First-principles data

Calculations on CaLaNi2S6 (space group Fm-3m) with PET-OMat-S (machine-learned potential) yield a V/N of 19 Å³/atom.
With PBEsol+D3, we obtain for rocksalt SiC (+3% biaxial strain in the (001) plane) a min. optical phonon freq. at Γ (imag. as negative) of 228.8 cm⁻¹.
Calculations on Pb3Ti3WO12 (space group R3) with CHGNet 0.3.0 (machine-learned potential) yield a V/N of 18 Å³/atom.
Calculations on KNaO (space group F-43m) with MACE-MPA-0 (machine-learned potential) yield a ΔEf of -1.1 eV atom⁻¹.
Calculations on NaSbSTe (space group Pmm2) with LDA yield a DOS near EF (about ±0.4 eV) of 0.253 states/eV per atom.
With r²SCAN, we obtain for a freestanding sheet of HgGeBr6 a VBM depth below vacuum of 7.2 eV.
With MEAM (force field), we obtain for Mn2CoNi (space group Pmmm) (+1.5% biaxial strain in the (100) plane) an E(ε) − E(0) of 4.423 meV/atom and a mean in-plane normal stress in the tension-positive convention of 4.030 GPa.
With MACE-MPA-0 (machine-learned potential), we obtain for Ru3Cu3Al2 (space group R-3m) a min. optical phonon freq. at Γ (imag. as negative) of 51.24 cm⁻¹.
With BLYP, we obtain for Mg3ZnN (space group Pm-3m) a DOS near EF (about ±0.2 eV) of 0.336 states/eV per atom, an isotropic shear modulus μ (Hill approximation) of 50.99 GPa, an aggregate Young's modulus Y (VRH) of 124.4 GPa, an elastic tensor component C11 of 128.8 GPa, an elastic tensor component C12 of 46.52 GPa and an elastic tensor component C44 of 58.87 GPa.
With LDA, we obtain for Ti2GaAl (space group P4/mmm) (+3% uniaxial strain along [110]) a DOS near EF (about ±0.2 eV) of 0.845 states/eV per atom and a mean Fermi speed of 3.431 10⁵ m/s.
With GGA-PBEsol, we obtain for KCrH3 (space group Pm-3m) a min. optical phonon freq. at Γ (imag. as negative) of 181.1 cm⁻¹.
Calculations on MnPd2 (space group Pnma) (+2% biaxial strain in the (001) plane) with GGA-PBEsol yield a cell length a of 5.506 Å, a cell parameter along the b axis of 4.008 Å, a c of 7.928 Å, a density ρ of 10.16 g/cm³, an average nearest-neighbour interatomic distance of 2.620 Å and a minimum first-shell distance around Mn of 2.619 Å.
Calculations on Na2Si2O5 (space group Ccc2) (+0.5% biaxial strain in the (001) plane) with GGA-PBE yield an E(ε) − E(0) of 0.207 meV/atom and a mean in-plane normal stress in the tension-positive convention of 0.701 GPa.
Calculations on Ni2CN (space group P4/mmm) with vdW-DF-C09 yield a ΔEf of 0.6 eV atom⁻¹.
Calculations on Li4SrTe2Br2 (space group P4/mmm) with GGA-PBE yield a bulk modulus K of 19 GPa.
With HSE06@PBE, we obtain for HgInGaSe4 (space group Aem2) (at 0.5 GPa) a theoretical smallest valence-to-conduction band gap at the same k-point of 1.131 eV.
With PET-OMAD-S (machine-learned potential), we obtain for Na4TiP2O9 (space group Cmme) (+2% uniaxial strain along [001]) (remark: without LO-TO splitting) a maximum zone-center phonon frequency (no LO-TO splitting) of 1139 cm⁻¹.
Calculations on LiMnSeTe (space group Cm) (+3% uniaxial strain along [100], other dimensions held) with GGA-PBEsol yield a DOS near EF (about ±0.4 eV) of 0.246 states/eV per atom, a highest spin moment of any atom of 3.922 Bohr magnetons and an applied uniaxial stress (σ > 0 for tension) of 1.887 GPa.
Calculations on CsSnF3 (space group Pm-3m) with GGA-PBE (remark: doubtful: it includes the strain energy of another functional's geometry) yield a ΔEf of -2.4 eV atom⁻¹.
Calculations on Ag3Sb (space group P-6m2) with LAK (remark: doubtful) yield a mean Fermi speed of 10.69 10⁵ m/s.
Calculations on Ta2NbMoSe8 (space group Imm2) (+3.6% biaxial strain in the (010) plane, other dimensions held) with PBE+D3(BJ) yield an E(ε) − E(0) of 31.44 meV/atom and a mean in-plane normal stress in the tension-positive convention of 6.424 GPa.
With SevenNet-l3i5 (machine-learned potential), we obtain for ZrSiSe4 (space group Cmmm) (remark: without LO-TO splitting) a maximum zone-center phonon frequency (no LO-TO splitting) of 347 cm⁻¹.
With PET-OMAD-S (machine-learned potential), we obtain for ordered Ge0.25Si0.75 (space group P-6m2) (+0.75% biaxial strain in the (11-20) plane) (remark: without LO-TO splitting) a maximum zone-center phonon frequency (no LO-TO splitting) of 485 cm⁻¹. In the lab, Ge0.25Si0.75 (diamond-type random alloy, Fd-3m) shows a highest zone-centre phonon of 502 cm⁻¹ (film, 300 K, Raman scattering).
With PW91, we obtain for AgO2 (space group P4_2/mnm) a V/N of 16 Å³/atom.
With GGA-PBEsol, we obtain for K2TaNbS6 (space group P4/mmm) (remark: doubtful: it includes the strain energy of another functional's geometry) a relative energy vs. the Pmm2 polymorph of -18.79 meV/atom.
With LDA, we obtain for ScTaB4 (space group Pmmm) a theoretical energy gap of 0.0 eV.
Calculations on ordered Si2.5Ge0.5N4 (space group Pm) (+0.75% uniaxial strain along [100]) with GGA-PBEsol yield a largest N–ligand distance in the first coordination shell of 1.837 Å and a strain averaged over the two transverse directions of -0.208 %.
With PBE+D3(BJ), we obtain for SbInSeTe2 (space group R3m) a V/N of 29 Å³/atom.
Calculations on Bi2Te3 (space group R-3m) (at 4.5 GPa) with PBE+D3(BJ) yield a V/N of 31 Å³/atom. As measured, Bi2Te3 (R-3m) at ambient pressure has a volume of 33.95 Å³/atom (diffraction).
With GGA-PBE, we obtain for normal spinel Mg2SnO4 a V/N of 12 Å³/atom.
Calculations on TaWGe2Si2 (space group C2/m) with GGA-PBEsol yield a V/N of 15 Å³/atom.
Calculations on SnMoS4 (space group Imma) with GGA-PBEsol yield a DOS near EF (about ±0.4 eV) of 0.486 states/eV per atom.